How well do first-principles methods describe Bi5O7I (C2/m)?

Volume. Calculations give 18.73 Å³/atom with r2SCAN+rVV10 and 18.07 Å³/atom with HSE06+D3. Measurements give 18.93 Å³/atom (diffraction).